| crystal | symmetry | case | lab value | functional | remark | result |
|---|---|---|---|---|---|---|
| BaIr₂ | P6/mmm, No. 191 | - | - | r2SCAN | - | density 11.15 g/cm^3; cohesion energy 5.59 eV per atom |
| ReTeSe | P1̄, No. 2 | - | - | an optimally tuned hybrid (PBE-based, with a spin-orbit correction) | - | calculated Eg,dir − Eg,fund (OT hybrid functional) 0.13 eV |
| CsPt | P6₃/mmc, No. 194 | - | - | the RPA on formation and cohesion (on r2SCAN's orbitals) | - | ΔEf^RPA 0.00 eV per atom |
| LiCuIn₄(1 1 0) slab | I422, No. 97 | - | - | r2SCAN | - | surface energy γ 0.5 J/m^2 |
| V₈NH₂(1 0 0) slab | C2/m, No. 12 | - | - | r2SCAN | - | surface energy γ 2.6 J/m^2 |
| CdZn₃₁O₁₆Se₁₆ | C2, No. 5 | - | - | r2SCANh | - | V/N 16 Å^3/atom |
| Cu₂CdGeTe₂S₂ | C2, No. 5 | - | - | the study of doping limits (r2SCAN, against HSE06's band edges) | - | n-type dopability limit below the conduction-band minimum (CBM) 0.41 eV; p-type pinning energy relative to the VBM 0.00 eV |
| URhGa₅ | P4/mmm, No. 123 | - | - | r2SCAN | - | V/N 18 Å^3/atom |
| Ba₆La₂Ga₄O₁₅ | Cc, No. 9 | - | - | r2SCAN | - | magnetization M 0.0 Bohr magnetons per atom |
| Bi₃Se₂(011̄8) slab | R3̄m, No. 166 | - | - | r2SCAN+rVV10 | - | surface energy γ 0.3 J/m^2 |
| Ca₃GaGe₃ | Imm2, No. 44 | - | - | r2SCAN | - | V/N 24 Å^3/atom |
| NiSn(BO₃)₂(0001) slab | R3̄, No. 148 | - | - | r2SCAN+U | - | surface energy γ 1.2 J/m^2 |
| ZnCN₂ (zinc carbodiimide) | I4̄2d, No. 122 | Cu in an interstitial position | - | the study of a defect (r2SCAN, against HSE06's band edges) | - | ΔHf of the defect at EF = E_VBM + Eg/2 in its most favorable growth limit 2.51 eV; midgap interstitial formation energy E_form relative to the elemental phase 2.13 eV |
| ScPdGa | Pnma, No. 62 | - | - | r2SCAN | - | magnetization M 0.0 Bohr magnetons per atom |
| La₂NF | R3̄m, No. 166 | - | - | r2SCAN | - | shear modulus 48 GPa; Young's modulus 123 GPa |
| Hf₃SnO₈(1 0 1̄) slab | P2, No. 3 | - | - | r2SCAN | - | surface energy γ 2.2 J/m^2 |
| M'-fergusonite holmium orthotantalate | - | - | - | HSE06 | without spin-orbit coupling | HSE06 conduction-band complexity factor 2.1; HSE06 electron effective mass along the lightest direction 1.19 m₀; maximum eigenvalue of the electron effective mass tensor at the HSE06 level 2.52 m₀; min[E_CB2(k) − E_CB1(k)] for k near the CBM (HSE06) 0.14 eV; assured electron Fermi-surface complexity factor Nv*K* at the HSE06 level 2.1; assured electron density-of-states effective mass (HSE06) 2.95 m₀ |
| Tl₈Ti₈W₇SeO₄₀F₈ | C2, No. 5 | - | - | r2SCANh | - | calculated fundamental gap including spin–orbit effects 3.79 eV; density 6.54 g/cm^3; signed distance to the hull of all other phases (positive above) 41 meV per atom |
| Ni₃Sn | Pmmn, No. 59 | - | Ni3Sn (MgCd3 type, P63/mmc): formation enthalpy = -24.6 kcal/mol (298 K) | r2SCAN | - | formation energy from the elements -0.1 eV per atom |
| Ba3SnN | P63/mmc | - | - | r2SCAN | - | calculated energy gap 0.0 eV |
| Mg2CdS3 | Fdd2 | - | - | r2SCAN+rVV10 | - | density 3.07 g/cm^3; signed distance to the hull of all other phases (positive above) 37 meV per atom; cohesion energy 3.72 eV per atom |
| Cu₃Al | P4/nmm, No. 129 | - | Cu3Al (phase not stated): formation enthalpy = -16.8 kcal/mol, or -0.182 eV/atom (298 K) | r2SCAN | - | formation energy from the elements 0.0 eV per atom |
| BaPt5 | P6/mmm | neutral Pt vacancy | - | r2SCAN | - | ΔM_tot per vacancy 0.00 Bohr magnetons |
| Sm3AuO6 | P-1 | neutral O vacancy | - | r2SCAN | 4f moments left out | ΔM_tot per vacancy 0.00 Bohr magnetons |
| YRhGa | Pnma | (201) surface | - | r2SCAN | - | electron work function 3.6 eV |
| rock-salt HfN | Fm-3m | compare: structure | volume = 11.53 Å³/atom (diffraction), formation enthalpy = -369.3 kJ/mol (298 K) | LDA | - | LDA equilibrium volume 11.15 Å^3/atom; LDA-calculated formation enthalpy ΔHf at 0 K -2.106 eV per atom |
| spinel Y₂CdSe₄(3 1 1) slab | - | - | - | r2SCAN | - | surface energy γ 0.6 J/m^2 |
| Fe₅Co(1 5 0) slab | Cmmm, No. 65 | - | - | r2SCAN | - | surface energy γ 2.7 J/m^2 |
| TiAuAl₂(1 1 1) slab | P4/mmm, No. 123 | sites: 1 | - | RPA, on RPBE's structures | - | RPA adsorption energy of H -0.38 eV; RPA adsorption energy of OH -1.59 eV; atomic hydrogen adsorption energy minus OH adsorption energy within the random-phase approximation (RPA) 1.21 eV |
| KSO2Br | Pmmn | Al on S's site | - | r2SCAN+rVV10, against HSE06's band edges | - | donor level below the CBM 1.74 eV |
| TaTe₇S₁₆ | R3̄m, No. 166 | - | - | HSE06+D3 | - | density 4.74 g/cm^3; signed distance to the hull of all other phases (positive above) 157 meV per atom |
| AgZn₂AlSe₄ | I4̄2m, No. 121 | - | - | G0W0@r2SCAN (with r2SCAN's spin-orbit coupling added) | - | calculated Eg^dir (G0W0+SOC) 2.49 eV; calculated Eg,dir − Eg (G0W0+SOC) 0.00 eV |